Calculated properties

Crystal & Space group & System & Method & Remark & Result & observed \\
\hline
AlRh & No. 156 & - & GGA-PBEsol & - & mean atomic volume 14.2 Å³/atom & - \\
HfNbC$_2$ & No. 141 & - & PET-OMAD-S (machine-learned potential) & - & G$_{VRH}$ 155.6 GPa; Young's modulus (Voigt–Reuss–Hill average) 387.3 GPa; C$_{11}$ 562.6 GPa; C$_{12}$ 97.77 GPa; C$_{13}$ 98.84 GPa; C$_{33}$ 557.6 GPa & - \\
2H-silicon carbide & No. 186 & - & GGA-PBEsol & - & lowest optical-branch frequency at the BZ center (negative for an imaginary mode) 253.6 cm-1; average ε$_∞$ 7.103; n$_∞$ (orientational average) 2.665; double refraction (n$_e$ − n$_o$) 0.070 & electronic permittivity = 6.51 (2H, in the basal plane), refractive index = 2.6686 (2H, at 500 nm); SiC (phase not stated): size of the birefringence = 0.043 (visible) \\
RhAgCu$_2$ & No. 123 & - & GGA-PBEsol & - & directionally averaged resistivity–mean free path product 8.240 10⁻¹⁶ Ω m²; basal-plane ρλ 8.276 10⁻¹⁶ Ω m²; ρλ along the c-axis 8.169 10⁻¹⁶ Ω m²; isotropic Poisson ratio (VRH) 0.389; polycrystalline longitudinal sound velocity 4.722 km/s; polycrystalline transverse sound velocity 2.010 km/s & - \\
CaZn2Sb2 & P-3m1 & -1.5% biaxial strain in the (0001) plane, other dimensions held & optB86b-vdW & - & calculated energy band gap 0.00 eV & unstrained CaZn2Sb2 (P-3m1): band gap = 0.26 eV (polycrystal, thermal gap from the Seebeck maximum) \\
rorisite (CaFCl) & No. 129 & (001) in-plane biaxial strain of +1.5% & GGA-PBEsol & - & lowest optical-branch frequency at the BZ center (negative for an imaginary mode) 129.1 cm-1; Tr(κ$_L$)/3 at 300 K 2.815 W m-1 K-1; basal-plane (⊥ c) lattice thermal conductivity at T = 300 K 3.274 W m-1 K-1; lattice thermal conductivity in the c direction at 300 K 1.899 W m-1 K-1; isotopically pure lattice thermal conductivity κ$_{pure}$ at 300 K, averaged over x, y and z 2.839 W m-1 K-1 & - \\
silica & No. 141 & - & rigid-ion Morse (force field) & doubtful: it relaxed to a cell whose proportions differ from the given one's by over 8% & mean atomic volume 9.0 Å³/atom & SiO2 (P3221): volume = 12.55 Å³/atom (diffraction) \\
gallium arsenide & - & at 6 GPa & Tersoff (force field) & - & mean atomic volume 21.1 Å³/atom & GaAs (F-43m) at ambient pressure: volume = 22.59 Å³/atom (diffraction) \\
rock-salt barium telluride & - & - & WC & - & electron effective mass m* 0.36 m0 & - \\
9R Li & R-3m & +1.12% shear strain between [11-20] and [0001] & AM05 & - & DOS near E$_F$ (about ±0.2 eV) 0.502 states/eV per atom; Fermi-surface average of v$_F$ 7.710 10⁵ m/s & - \\
magnesium germanium nitride & No. 166 & - & PBE+rVV10L+U & - & electron effective mass m* 0.40 m0 & - \\
LaRu$_2$ & No. 191 & - & GGA-PBEsol & - & DOS near E$_F$ (about ±0.2 eV) 1.132 states/eV per atom; Fermi-surface average of v$_F$ 3.306 10⁵ m/s; ħω_p (directional average) 4.404 eV; Drude ħω_p (ab-plane component) 4.946 eV; c-axis unscreened plasma energy 3.043 eV; directionally averaged resistivity–mean free path product 10.85 10⁻¹⁶ Ω m² & - \\
CaNi$_2$As$_2$ & No. 139 & - & LDA & - & mean atomic volume 15.4 Å³/atom & - \\
LiHgAs & No. 216 & - & PBEsol+D3 & - & calculated energy band gap 0.00 eV & - \\
Ru$_2$Rh & No. 164 & - & r²SCAN & - & mean atomic volume 13.6 Å³/atom & - \\
ScAg2 & I4/mmm & - & GGA-PBEsol & - & C$_{13}$ 74.58 GPa; C$_{33}$ 185.3 GPa; C$_{44}$ 55.55 GPa; isotropic Poisson ratio (VRH) 0.324 & - \\